Computed values

Q: What does DFT-PBEsol give for CoPdO2 delafossite (under uniaxial strain of -1.5% in the [11-20] direction, other dimensions fixed)?
A: The average Fermi velocity is 5.029 10⁵ m/s, the elastic strain energy is 2.710 meV atom⁻¹ and the σ (uniaxial, tension positive) is -5.373 GPa.

Task: estimate the DFT-PBEsol result for iron cobalt nickel boride (Fe2CoNiB2) [Pma2, no. 28] (+1% equibiaxial strain in (001)).
Answer: calculated electronic band gap 0.00 eV

Task: estimate the DFT (LDA) result for L12 PtNi3.
Answer: mean density of states in a window of roughly ±0.2 eV centred on E_F 1.653 states/eV per atom, average Fermi velocity 2.549 10⁵ m/s, spin polarisation of the electronic states near the Fermi level -56.16 %, isotropic shear modulus μ (Hill approximation) 106.9 GPa, E_Hill 282.5 GPa and C11 349.0 GPa

Q: What does DFT-PBE give for YbMg2Bi2 intermetallic [P-3m1, no. 164] (+1.2% equibiaxial strain in (0001))?
A: The atomic volume is 30.6 Å³ per atom.
Experimentally, unstrained YbMg2Bi2 (P-3m1) has a volume of 29.57 Å³/atom (173 K, diffraction).

Task: estimate the TASK result for tungsten molybdenum telluride (WMoTe4) [C2/m, no. 12] (remark: doubtful).
Answer: electron band mass 0.54 m_e

Task: estimate the DFT (r2SCAN) result for a freestanding sheet of tin platinum sulfide (SnPtS4) (uniaxial Δa/a_0 = +2%, with a the shortest lattice vector).
Answer: hole conductivity effective mass (directional harmonic mean) 0.501 m_e, elastic strain energy 3.999 meV atom⁻¹ and uniaxial stress as force per unit width (positive for tension) 1.745 N/m

Task: estimate the GW (G0W0 from PBEsol) result for anatase TiO2 [I41/amd, no. 141].
Answer: calculated electronic band gap 3.62 eV
As measured, TiO2 (I41/amd) has a band gap of 3.2 eV (anatase, bulk).

Task: estimate the DFT (r2SCAN) result for indium gallium oxide (InGaO3) [R3c, no. 161] (-1.6% equibiaxial strain in (11-20)).
Answer: elastic strain energy 5.768 meV atom⁻¹ and ⟨σ_∥⟩ (tension positive) -5.175 GPa

Q: What does DFT-PBEsol give for V3Ag2S6Te [P-62m, no. 189]?
A: The atomic volume is 16.9 Å³ per atom.
Experiment gives it a volume of 17.74 Å³/atom (293 K, diffraction).

Q: What does hybrid DFT (HSE06) give for a freestanding sheet of tungsten sulfide (WS2) (biaxial in-plane strain ε = +0.5%)?
A: The calculated minimum vertical band gap is 2.336 eV.

Q: What does DFT-PBEsol give for sodium lithium scandium fluoride (Na2LiScF6) [Fm-3m, no. 225]?
A: The atomic volume is 12.4 Å³ per atom.

Q: What does PET-OMat-S (machine-learned potential) give for IrNi2AgAl4 intermetallic [P4/mmm, no. 123]?
A: The enthalpy of formation is -0.52 eV per atom.

Task: estimate the HSE06@PBE result for fluorite CdF2.
Answer: calculated minimum vertical band gap 5.487 eV
Experiment gives it a smallest direct gap of 8.4 eV.

Q: What does PET-OMat-S (machine-learned potential) give for chalcopyrite ZnSiAs2 (-3% equibiaxial strain in (001))?
A: The elastic strain energy is 14.72 meV atom⁻¹ and the ⟨σ_∥⟩ (tension positive) is -3.653 GPa.

Task: estimate the DFT (r2SCAN) result for Sr3HfTi2O9 [P4/mmm] (at 12 GPa).
Answer: electron band mass 0.64 m_e

Task: estimate the DFT (LDA) result for Mo2S3Se [P3m1, no. 156] (uniaxial strain ∥ [1-100]: +3.6%).
Answer: atomic volume 18.0 Å³ per atom

Task: estimate the SevenNet-l3i5 (machine-learned potential) result for NbSi2O6 [C222].
Answer: enthalpy of formation -2.54 eV per atom

Task: estimate the DFT (r2SCAN) result for lithium tantalum niobium oxide (Li2TaNbO6) [Amm2, no. 38] (+3% equibiaxial strain in (100)).
Answer: calculated electronic band gap 3.86 eV

Task: estimate the DFT-PBEsol result for YLuTa2O8 [P2] (at 3 GPa).
Answer: largest O–ligand distance in the first coordination shell 1.976 Å and ΔV/V -1.914 %

Task: estimate the DFT-PBE result for indium phosphide (InP) [P63/mmc, no. 194].
Answer: atomic volume 21.6 Å³ per atom
When InP (F-43m) is measured, the volume is 25.27 Å³/atom (diffraction).

Q: What does DFT-PBE give for scandium indium nitride (Sc6InN7) [C2/m, no. 12]?
A: The calculated electronic band gap is 0.63 eV.

Task: estimate the PET-MAD-S 1.6 (machine-learned potential) result for Ti2Sr2O3Se3 [Cmmm, no. 65] (at 1.5 GPa).
Answer: atomic volume 18.1 Å³ per atom

Q: What does DFT-PBEsol give for Mg5Se4Te [Imm2, no. 44]?
A: The electron band mass is 0.18 m_e.

Task: estimate the rev-vdW-DF2 result for tin niobium telluride (SnNbTe4) [P-6m2, no. 187] (at 4 GPa).
Answer: lattice constant a 3.592 Å, length of lattice vector c 14.17 Å, density 7.574 g/cc, average nearest-neighbor distance 2.914 Å and Sn-site bond length averaged over the 6 nearest neighbours 3.046 Å